First-principles data

bcc Mo
functional: r2SCAN meta-GGA
atomic volume: 15.6 Å³ per atom
experiment: volume 15.57 Å³/atom (diffraction)

KAgF6 [R-3m], at 3 GPa
functional: DFT-LDA
remark: without LO-TO splitting
highest phonon wavenumber at q = 0 (without LO–TO splitting): 652 1/cm

MgPtCuGa [F-43m, cubic]
functional: r2SCAN meta-GGA
E_form: -0.50 eV/atom

LuScHfC2 [Imm2]
functional: PET-MAD-S 1.6 (machine-learned potential)
maximum zone-centre vibrational frequency of the computational cell: 587.5 1/cm
formation energy referenced to the Immm phases of Sc2HfC2 and Lu2HfC2: 6.971 meV per atom

ZnTe [P3m1, trigonal]
functional: r2SCAN meta-GGA
D_calc: 5.606 g/cm³
mean NN distance: 2.646 Å
lattice parameter a: 4.319 Å
cell length c: 28.31 Å
mean distance d_avg of the 4 nearest atoms from the Te site: 2.648 Å
experiment: ZnTe (zincblende, F-43m): density 5.636 g/cm³

NiPtAl2 [Fm-3m]
functional: DFT-LDA
density of states within about 0.2 eV of the Fermi energy: 0.372 states/eV per atom
mean Fermi speed: 8.222 10⁵ m/s

wurtzite CdSe [P63mc]
functional: PBEsol+D3
atomic volume: 27.5 Å³ per atom
experiment: volume 28.05 Å³/atom (diffraction)

Sb2O5 [Fdd2], -1% biaxial strain in the (001) plane
functional: PET-OMAD-S (machine-learned potential)
atomic volume: 14.4 Å³ per atom
experiment: unstrained Sb2O5 (C2/c): volume 11.37 Å³/atom (diffraction)

MoAs2 [C2/m]
functional: DFT (PBEsol)
density of states within about 0.2 eV of the Fermi energy: 0.347 states/eV per atom
modulus of rigidity (Hill average): 95.30 GPa
Young's modulus (Voigt–Reuss–Hill average): 237.5 GPa
Poisson's ratio (Voigt–Reuss–Hill average): 0.246
speed of sound (longitudinal, polycrystalline): 5.878 km/s
v_t (polycrystal): 3.411 km/s

HgSn4S5 [R-3m], on the lattice of PbSn4S5
functional: r2SCAN meta-GGA
theoretical energy gap: 0.00 eV

SnSiC [Cm]
functional: r²SCAN+SOC
density of states within about 0.2 eV of the Fermi energy: 0.244 states/eV per atom

NaLiCdSnTe4 [I-4, tetragonal]
functional: SOGGA11
hole effective mass m_h* harmonically averaged over directions: 0.627 m_e

WMoVCrC2 [P4mm], on the lattice of NbMoVCrC2
functional: optB88-vdW
density of states within about 0.2 eV of the Fermi energy: 0.565 states/eV per atom

Al3N2P [P3m1, trigonal]
functional: rev-vdW-DF2
remark: without LO-TO splitting
highest phonon wavenumber at q = 0 (without LO–TO splitting): 697 1/cm

PbGe3Se2Te2 [Cm, monoclinic]
functional: HSE06 hybrid DFT
theoretical energy gap: 0.90 eV

Ca4AsSe2Cl [I4/mmm, tetragonal]
functional: r2SCAN meta-GGA
E_form: -2.13 eV/atom

La2Fe2O3S2 [I4/mmm]
functional: optB88-vdW
density of states within about 0.2 eV of the Fermi energy: 0.499 states/eV per atom
spin polarization near the Fermi level: -18.94 %
maximum spin magnetic moment on a single atom: 3.225 μB
experiment: ordered moment 3.3 μB (anti-Sr2MnO2Mn2Sb2 type, tetragonal, for Fe, 1.8 K, neutron powder diffraction)

CuAl [Pm]
functional: r2SCAN meta-GGA
density of states within about 0.2 eV of the Fermi energy: 0.264 states/eV per atom

InGa5P3Sb3 [P3m1, trigonal], pressure: 3 GPa
functional: r2SCAN meta-GGA
lowest optical phonon frequency at Γ (imaginary shown as negative): 24.91 1/cm

TiPdNiGa [F-43m, cubic]
functional: DFT (PBEsol)
atomic volume: 13.6 Å³ per atom

ZrCu5P [P4/mmm], on the lattice of ZrIr5P
functional: WC
density of states within about 0.2 eV of the Fermi energy: 0.705 states/eV per atom

YZrLi2 [Fm-3m, cubic]
functional: WC
atomic volume: 21.4 Å³ per atom

Ag [Fm-3m], +2% uniaxial strain along [110]
functional: DFT-LDA
density of states within about 0.2 eV of the Fermi energy: 0.256 states/eV per atom
mean Fermi speed: 14.37 10⁵ m/s
polarization-averaged intraband plasma energy: 9.360 eV
ρ_0λ averaged over transport directions: 8.156 10⁻¹⁶ Ω m²
E_strain: 1.452 meV per atom
uniaxial stress (+ tensile, − compressive): 1.961 GPa
experiment: unstrained Ag (Fm-3m): plasma energy 9.01 eV (Drude fit by eye to infrared optical constants)

HgMnSeTe [P3m1]
functional: r2SCAN meta-GGA
remark: not the ground state
atomic volume: 30.6 Å³ per atom